When Ti16Os16Ir16Ga15Ge in I-43m (pH: 7) is calculated with a Pourbaix diagram (r2SCAN, with tabulated energies of ions and oxides), the energy above the Pourbaix hull at pH = 7 and E = 0 V is 0.73 eV per atom, the fraction of atoms, not counting oxygen and hydrogen, that pass into solution or the gas phase at pH 7 and a potential of 0 V is 0.00 % and the volume ratio of oxygen-containing solid products to the parent phase at pH 7 and 0 V is 1.0.